Q: What does PET-OMAD-S (machine-learned potential) give for zinc blende BP?
A: The longitudinal speed of sound in a polycrystal is 10.60 km/s, the transverse speed of sound in a polycrystal is 6.673 km/s and the elastic Debye temperature is 967.8 K.
In the lab, it shows a Debye temperature of 985 K.

Task: estimate the PBE+D3(BJ) result for SnO2 (P-3m1).
Answer: volume 13.6 Å³/atom
Experiment gives SnO2 (P42/mnm) a volume of 11.91 Å³/atom (diffraction).